Calculated properties

compound; space group; system; functional; remark; result; experimental value
monoclinic Na2Ge2O5 (sodium digermanate); C2/m, monoclinic; -; r2SCAN meta-GGA; -; calculated Eg^dir 2.842 eV; -
LaScO3; P63/mmc; -; WC; -; calculated Eg^dir 3.377 eV; LaScO3 (Pnma): band gap = 6.0 eV (onset of optical conductivity)
monoclinic TeSe2; C2, monoclinic; -3% [010] uniaxial strain; DFT-LDA; doubtful: the cell may not be fully relaxed; calculated Eg^dir 0.923 eV; -
2H-tin(IV) sulfide; P-3m1, trigonal; biaxially strained by -0.8% in the (10-10) plane; rVV10; -; calculated Eg^dir 1.152 eV; unstrained SnS2 (CdI2 type, P-3m1): smallest direct gap = 2.88 eV (single crystal, forbidden direct transitions, optical absorption)
trigonal ZrGe2O6; P-31m, trigonal; -; mBJ; -; calculated Eg^dir 4.937 eV; -
trigonal Al2B6N5P3; P3m1, trigonal; biaxially strained by -1.5% in the (0001) plane; r2SCAN meta-GGA; doubtful: the gap is so narrow that the bands may be crossed or inverted; calculated Eg^dir 1.190 eV; -
tetragonal SiGe13; I-4m2, tetragonal; -; r2SCAN meta-GGA; -; calculated Eg^dir 0.586 eV; -
beta-CuCNS; P6_3mc, hexagonal; sheared by +1.8% between the [0001] and [1-100] axes; HSE06 hybrid DFT; -; calculated Eg^dir 3.612 eV; CuCNS (rhombohedral beta-CuCNS, R3m): smallest direct gap = 3.84 eV (film, UV-vis absorption)
orthorhombic AlGaB2N4; Amm2, orthorhombic; biaxially strained by +0.8% in the (001) plane; r2SCAN meta-GGA; -; calculated Eg^dir 3.646 eV; -
rhombohedral Ca4N2HI; R-3m, rhombohedral; -; PBEsol+D3; -; calculated Eg^dir 2.252 eV; -
beta-Si3N4; P63/m; at 9 GPa; DD-RSH-CAM; -; calculated Eg^dir 7.387 eV; Si3N4 (cubic spinel, Fd-3m) at ambient pressure: band gap = 4.8 eV (powder, soft X-ray absorption and emission spectroscopy)
orthorhombic Al2NP; Pmn2_1, orthorhombic; biaxially strained by +1% in the (001) plane; mBJ; -; calculated Eg^dir 1.106 eV; -
rhombohedral CdGaInO4; R3m, rhombohedral; -; HSE06 hybrid DFT; -; calculated Eg^dir 2.226 eV; -
IrSbSe; Pmn21; -; HSE06 hybrid DFT; -; calculated Eg^dir 1.565 eV; -
orthorhombic ZrCd2O4; Pbam, orthorhombic; keeping the Ca2ZrO4 lattice; HSE06 hybrid DFT; -; calculated Eg^dir 2.917 eV; -
rhombohedral CrF6 (chromium hexafluoride); R-3, rhombohedral; under 2 GPa pressure; HSE06 hybrid DFT; -; calculated Eg^dir 3.370 eV; -
rhombohedral BiCa2ScO6; R3, rhombohedral; sheared by +2.25% between the [0001] and [11-20] axes; M06-SX; -; calculated Eg^dir 4.570 eV; -
tetragonal Zn4SeS2Te; I-4, tetragonal; biaxially strained by -2% in the (100) plane; DFT-LDA; -; calculated Eg^dir 1.267 eV; -
zinc-blende gallium(III) arsenide; F-43m, cubic; biaxially strained by +2% in the (110) plane; PBEsol+D3; -; calculated Eg^dir 0.161 eV; unstrained GaAs (zincblende, F-43m): band gap = 1.43 eV
Sc2B2O4SeS; Cm; -; HSE06 hybrid DFT; -; calculated Eg^dir 3.120 eV; -
cubic WN2 (tungsten dinitride); Fd-3m, cubic; +3.6% (001) biaxial strain, out-of-plane dimension fixed; r2SCAN meta-GGA; -; calculated Eg^dir 0.718 eV; -
tetragonal Cs2Mg2SbBi; P4mm, tetragonal; -; HSE06 hybrid DFT; -; "calculated Eg^dir 1.308 eV; hole conductivity effective mass (directional harmonic mean) 0.477 m_e"; -
Ba2Sc2O5; P4/mmm; -; HSE06 hybrid DFT; -; calculated Eg^dir 2.986 eV; -
monoclinic CaH4O2Br2; C2/m, monoclinic; -; evGW@r2SCAN; -; calculated Eg^dir 8.913 eV; -